According to DFT-r2SCAN, SrV2O6 (C2/m) (at 6 gigapascals) has a unit-cell parameter a of 8.960 Å, a b of 3.597 Å, a cell parameter along the c axis of 7.222 Å, a theoretical density of 4.314 g/cm3, an average distance from each atom to its closest neighbor of 1.792 Å and a minimum first-shell distance around O of 1.662 Å. At the DFT-r2SCAN level, ordered Ga0.5Al1.5BAs3 (P3m1) shows a unit-cell parameter a of 3.814 Å, a cell parameter along the c axis of 18.85 Å, a theoretical density of 4.349 g/cm3 and an average distance from each atom to its closest neighbor of 2.271 Å. According to DFT-HSE06, Zn3S2Te (I-4m2) has a unit-cell parameter a of 4.020 Å, a cell parameter along the c axis of 16.89 Å, a theoretical density of 4.719 g/cm3, an average distance from each atom to its closest neighbor of 2.421 Å, a minimum first-shell distance around Te of 2.602 Å and a maximum first-shell Te–neighbour separation r_max of 2.602 Å. At the DFT-r2SCAN level, YScCu2 (Fm-3m) shows a unit-cell parameter a of 6.712 Å, a theoretical density of 5.731 g/cm3 and an average distance from each atom to its closest neighbor of 2.907 Å. At the DFT-r2SCAN level, Y3PdAg2 (P4/mmm) (at 1.5 GPa) shows a unit-cell parameter a of 3.544 Å, a cell parameter along the c axis of 10.79 Å, a theoretical density of 7.217 g/cm3, an average distance from each atom to its closest neighbor of 3.066 Å, a minimum first-shell distance around Y of 3.030 Å and a maximum first-shell Y–neighbour separation r_max of 3.691 Å. According to DFT-r2SCAN, HfRhCuSi2 (I-4m2) has a unit-cell parameter a of 3.746 Å, a cell parameter along the c axis of 10.34 Å, a theoretical density of 9.183 g/cm3 and an average distance from each atom to its closest neighbor of 2.436 Å. At the DFT-PBEsol level, Li2MgGeTe4 (I-4) shows a unit-cell parameter a of 6.408 Å, a cell parameter along the c axis of 11.95 Å, a theoretical density of 4.203 g/cm3 and an average distance from each atom to its closest neighbor of 2.656 Å. According to DFT-r2SCAN, Mg2ScSn (P4/mmm) has a unit-cell parameter a of 4.356 Å, a cell parameter along the c axis of 4.568 Å, a theoretical density of 4.066 g/cm3, an average distance from each atom to its closest neighbor of 3.080 Å, a minimum first-shell distance around Mg of 3.080 Å and a maximum first-shell Mg–neighbour separation r_max of 3.156 Å. At the DFT-r2SCAN level, AuCu2SbS4 (I-42m) (uniaxial strain ∥ [001]: +2%) shows a unit-cell parameter a of 5.482 Å, a cell parameter along the c axis of 11.03 Å, a theoretical density of 5.750 g/cm3, an average distance from each atom to its closest neighbor of 2.340 Å, a minimum first-shell distance around Au of 2.496 Å and a maximum first-shell Au–neighbour separation r_max of 2.496 Å. At the HSE06+D3 level, 1T-HfS2 (P-3m1) (at 2 gigapascals) shows a unit-cell parameter a of 3.585 Å, a cell parameter along the c axis of 5.727 Å, a theoretical density of 6.322 g/cm3, an average distance from each atom to its closest neighbor of 2.520 Å, a minimum first-shell distance around S of 2.520 Å and a maximum first-shell S–neighbour separation r_max of 2.520 Å. Measurements on HfS2 (P-3m1) at ambient pressure find a = 3.629 Å (single crystal, 290 K, single-crystal X-ray diffraction). Measurements on HfS2 (hexagonal, P-3m1) at ambient pressure find a density of 6 g/cm³. At the DFT-r2SCAN level, CdSn2Se2Te (P3m1) (ε_biax = -3% in the (0001) plane) shows a unit-cell parameter a of 4.159 Å, a cell parameter along the c axis of 10.80 Å, a theoretical density of 6.520 g/cm3, an average distance from each atom to its closest neighbor of 2.916 Å, a minimum first-shell distance around Sn of 2.915 Å and a maximum first-shell Sn–neighbour separation r_max of 3.097 Å. According to DFT-r2SCAN, MoPt3 (Pmmm) has a unit-cell parameter a of 2.769 Å, a b of 3.970 Å, a cell parameter along the c axis of 5.524 Å, a theoretical density of 18.63 g/cm3 and an average distance from each atom to its closest neighbor of 2.716 Å. According to HSE06+D3, CaClI (C2/m) (uniaxial strain ∥ [001]: +3%) (remark: doubtful: two programs disagree under rVV10) has a unit-cell parameter a of 14.49 Å. At the DFT-r2SCAN level, BaFe2C2 (I4/mmm) shows a unit-cell parameter a of 3.503 Å, a cell parameter along the c axis of 11.24 Å, a theoretical density of 6.575 g/cm3 and an average distance from each atom to its closest neighbor of 2.167 Å. According to DFT-r2SCAN, NaHS (I4/m) (ε_biax = -1.2% in the (001) plane) has a unit-cell parameter a of 7.219 Å, a cell parameter along the c axis of 7.832 Å, a theoretical density of 1.825 g/cm3, an average distance from each atom to its closest neighbor of 1.862 Å, a minimum first-shell distance around H of 1.355 Å and a maximum first-shell H–neighbour separation r_max of 1.355 Å. As measured, unstrained NaHS (rhombohedral, R-3m) has a density of 1.79 g/cm³. At the rVV10 level, In3Te4 (R-3m) (ε_biax = +0.5% in the (0001) plane) shows a unit-cell parameter a of 4.407 Å, a cell parameter along the c axis of 40.59 Å, a theoretical density of 6.238 g/cm3, an average distance from each atom to its closest neighbor of 3.015 Å, a minimum first-shell distance around Te of 2.946 Å and a maximum first-shell Te–neighbour separation r_max of 3.284 Å. When unstrained In3Te4 (hR7, R-3m) is measured, a = 4.27, c = 40.9 Å.